- zinc-blende boron monophosphide (space group F-43m, no. 216): MS2 (remark: without LO-TO splitting) ω<sub>max</sub>(Γ) 847 1/cm; vs experiment: highest zone-centre phonon = 794 cm⁻¹ (zinc blende, 300 K, Raman scattering)